CSi (No. 166), +1.6% uniaxial strain along [11-20], other dimensions held | HSE06@PBE | computed direct gap E$_{g}$,dir: 2.730 eV [observed: unstrained CSi (cubic, F-43m): smallest direct gap = 6.0 eV (300 K)]
KLa$_{2}$RbTe$_{4}$ (No. 12), +0.5% uniaxial strain along [001] | DFT-PBE | computed direct gap E$_{g}$,dir: 1.810 eV
CsF$_{6}$RbZr (No. 164), +0.75% uniaxial strain along [1-100] | DFT-PBE | computed direct gap E$_{g}$,dir: 6.965 eV
BN$_{2}$Sb (No. 12), +2.4% biaxial strain in the (100) plane, other dimensions held | B3LYP | computed direct gap E$_{g}$,dir: 1.942 eV
PbHgS2 (P3m1), on the lattice of PbHgSe2 | DFT-HSE06 | computed direct gap E$_{g}$,dir: 1.282 eV
antifluorite GeMg$_{2}$ | r2SCAN+D3(BJ) | computed direct gap E$_{g}$,dir: 1.716 eV [observed: smallest direct gap = 1.64 eV (antifluorite, E0 transition at k = 0, tentative assignment, electroreflectance)]
ordered InGa0.5Al0.5O3 (P-6m2, No. 187), +2.25% strain along the [0001] axis, no transverse cell relaxation | HSE06@PBE | computed direct gap E$_{g}$,dir: 3.561 eV
As$_{2}$LiO$_{7}$Sc (No. 5) | vdW-DF-C09 | computed direct gap E$_{g}$,dir: 3.267 eV
YSi2VO8 (I-4m2), on the lattice of InSi2VO8 | DFT (LDA) | computed direct gap E$_{g}$,dir: 1.062 eV
ordered Ge$_{0.125}$Si$_{0.875}$C (No. 6), on the lattice of SnSi7C8 | HSE06@PBE | computed direct gap E$_{g}$,dir: 3.078 eV
3R-MoTe$_{2}$, at 1 GPa | revTPSS | computed direct gap E$_{g}$,dir: 1.107 eV [observed: MoTe2 (P63/mmc) at ambient pressure: smallest direct gap = 1.06 eV (spectroscopic ellipsometry)]
Lu$_{2}$O$_{7}$Si$_{2}$ (No. 12), +3% biaxial strain in the (001) plane, other dimensions held | HSE06@PBE | computed direct gap E$_{g}$,dir: 6.229 eV [observed: unstrained Lu2O7Si2 (C2/m): optical gap = 7.15 eV (10 K, exciton peak in synchrotron VUV luminescence excitation)]
Bi$_{2}$Te$_{3}$ (No. 166), +1% biaxial strain in the (0001) plane | HSE03 | computed direct gap E$_{g}$,dir: 0.400 eV [observed: unstrained Bi2Te3 (R-3m): smallest direct gap = 0.18 eV]
Pb2TeS (R-3m) | DFT (LDA) | computed direct gap E$_{g}$,dir: 0.560 eV
YLaSiGeO7 (P1) | DFT-PBE | computed direct gap E$_{g}$,dir: 4.452 eV
MgO$_{2}$Sn (No. 99) | LDA+U | computed direct gap E$_{g}$,dir: 1.868 eV
O$_{6}$PbSrZr$_{2}$ (No. 25), on the lattice of BaPbZr2O6 | HSE06@PBE | computed direct gap E$_{g}$,dir: 4.777 eV
GeHf$_{2}$O$_{6}$ (No. 5) | DFT-PBE | computed direct gap E$_{g}$,dir: 4.473 eV
C$_{2}$HfSi (No. 186) | DFT (LDA) | computed direct gap E$_{g}$,dir: 1.004 eV
corundum-type In$_{2}$O$_{3}$ (No. 167) | HSE03 | computed direct gap E$_{g}$,dir: 2.709 eV [observed: In2O3 (cubic, Ia-3): band gap = 2.8 eV (direct)]
CdO$_{3}$Zn$_{2}$ (No. 8) | HSE06@PBE | computed direct gap E$_{g}$,dir: 1.555 eV
Y2O3 (P-4m2) | DFT-HSE06 | computed direct gap E$_{g}$,dir: 3.076 eV [observed: Y2O3 (Ia-3): band gap = 5.6 eV (approximate)]
BInP$_{2}$ (No. 115) | HSE06+D3(BJ) | computed direct gap E$_{g}$,dir: 1.161 eV
In4Ga3AlN8 (Pm), +1.5% shear strain between [001] and [010] | PBE0@PBE | computed direct gap E$_{g}$,dir: 2.038 eV